Simulation summary

compound	symmetry	system	experiment	functional	remark	result
monoclinic LaTaO$_4$	P2/c	-0.5% uniaxial deformation along [001]	unstrained LaTaO4 (P21/c): highest zone-centre phonon 832 cm⁻¹ (polycrystal, 97.5% dense, infrared reflectivity fit)	PET-OMat-S (machine-learned potential)	without LO-TO splitting	highest phonon wavenumber at q = 0 (without LO–TO splitting) 766 cm^-1
orthorhombic In$_3$NPAs	Imm2	-	-	DFT-PBEsol	-	volume per atom 22.5 Å³/atom